Simulation summary

At the GGA-PBEsol level, Al₂CO in P-4m2 (+1% biaxial strain in the (001) plane) shows a lowest Γ-point phonon frequency excluding acoustic modes (imaginary reported as negative) of 304.5 1/cm, a κl,avg (300 K) of 51.98 W m-1 K-1, a κL perpendicular to c at 300 K of 58.97 W m-1 K-1, a lattice thermal conductivity κL along c at 300 K of 38.00 W m-1 K-1 and a directionally averaged lattice thermal conductivity at 300 K without isotope scattering of 52.08 W m-1 K-1. At the GGA-PBEsol level, NbRe3 in P42/mmc shows an electronic density of states near the Fermi level (within about 0.2 eV) of 0.855 states/eV per atom. At the PET-OMAD-S (machine-learned potential) level, NaAlS2 in R-3m shows an elastic stiffness coefficient c44 of 32.55 GPa, a νH of 0.229, a polycrystalline longitudinal sound velocity of 6.507 km s⁻¹, an aggregate shear-wave velocity VS of 3.857 km s⁻¹ and a Debye temperature from elastic constants of 487.5 K. According to r²SCAN, GaMgSiY₃ in I4/mmm has an electronic density of states near the Fermi level (within about 0.4 eV) of 0.632 states/eV per atom, a maximum zone-centre vibrational frequency of the computational cell of 240.8 1/cm and an alloy formation enthalpy from the P4/mmm parent compounds MgY₃Ga₂ and MgY₃Si₂ of 8.840 meV/atom. At the GGA-PBEsol level, B₂Fe₃Ni in Fmm2 shows a V/N of 8.7 Å³/atom. At the r²SCAN level, NbO in Pm-3m shows a lattice constant a of 4.218 angstrom, a calculated density of 7.229 g/cm^3 and a nearest-neighbor distance averaged over all atoms of 2.109 angstrom. In the lab, it shows a = 4.2 Å (NaCl type with ordered vacancies, at 1:1 composition, vacancies on both sublattices) and a density of 7.3 g/cm³ (cubic, theoretical density). According to HSE, φ-AgIn2 in I4/mcm (at 2 GPa) has a calculated Eg of 0.00 eV. Measurements on AgIn2 (C16, I4/mcm) at ambient pressure find a band gap of 0 eV (a metal, no gap). According to DD-RSH-CAM, As₂B₃Sb in I-4m2 has a calculated Eg of 1.43 eV. According to LDA, AgRhCuSi in F-43m has a V/N of 13.0 Å³/atom. At the MACE-MPA-0 (machine-learned potential) level, CGeSi in P3m1 shows a lowest Γ-point phonon frequency excluding acoustic modes (imaginary reported as negative) of 89.21 1/cm. At the HSE06+D3(BJ) level, Al2Ge4O11 in P-1 (on the lattice of Al2Si4O11) shows a lowest Γ-point phonon frequency excluding acoustic modes (imaginary reported as negative) of 42.76 1/cm. According to GGA-PBEsol, BaMg2SeS2 in Immm (-3% uniaxial strain along [001]) (remark: without LO-TO splitting) has a highest phonon wavenumber at q = 0 (without LO–TO splitting) of 323 1/cm. At the PET-MAD-S 1.6 (machine-learned potential) level, AgInSn in I4mm shows a V/N of 22.7 Å³/atom. At the r²SCAN level, ordered CaAuP₀.₅Sb₀.₅ in P3m1 (at 4 GPa) shows a V/N of 21.8 Å³/atom. At the HSE level, CdKLiO₂ in P3m1 shows a calculated Eg^dir of 2.719 eV. According to rigid-ion Morse (force field), Al₂CaO₄ in P2₁/m (-1.6% biaxial strain in the (001) plane) has a lowest Γ-point phonon frequency excluding acoustic modes (imaginary reported as negative) of 183.5 1/cm. At the PET-OMat-S (machine-learned potential) level, ZrSc3Ag4Ga4 in C2/m shows a V/N of 18.7 Å³/atom. At the HSE level, SrK2SiS3Se in P1 (remark: without LO-TO splitting) shows a highest phonon wavenumber at q = 0 (without LO–TO splitting) of 521 1/cm. According to HSE, Al₂Hf₃Li in P4/mmm (remark: without LO-TO splitting) has a highest phonon wavenumber at q = 0 (without LO–TO splitting) of 375 1/cm. According to GGA-PBEsol, Ba2SrWO6 in C2/m has a calculated Eg of 2.84 eV. According to HSE, ReS₂Se₂Sn in P-6m2 has a calculated Eg of 0.00 eV. According to HSE, ordered Ge₀.₄₃₇₅Si₀.₅₆₂₅ in R3m has a calculated Eg of 0.94 eV. At the LDA level, HfMgNi₄ in F-43m shows a V/N of 12.4 Å³/atom. At the BEEF-vdW level, SC16 GaAs in Pa-3 (remark: without LO-TO splitting) shows a highest phonon wavenumber at q = 0 (without LO–TO splitting) of 237 1/cm. As measured, GaAs (F-43m) has a highest zone-centre phonon of 269 cm⁻¹ (far-infrared ellipsometry).